Simulation summary

Within DFT-r2SCAN, Cs2SrSe2O8 [No. 166] is found to have a volume of 17.9 Å³ per atom.
Within MACE-MPA-0 (machine-learned potential), Zr4SnC2Sb [No. 187] is found to have a volume of 17.9 Å³ per atom.
Ag2CdGeSeTe3 [No. 8] was studied in DFT-PBEsol, where its volume equals 29.7 Å³ per atom.
Measurements on unstrained NiSi (Pnma) find a volume of 12.15 Å³/atom (diffraction). Within DFT-HSE06, MnP-type NiSi [No. 62] (under biaxial strain of +4.5% in the (001) plane) is found to have a volume of 12.3 Å³ per atom.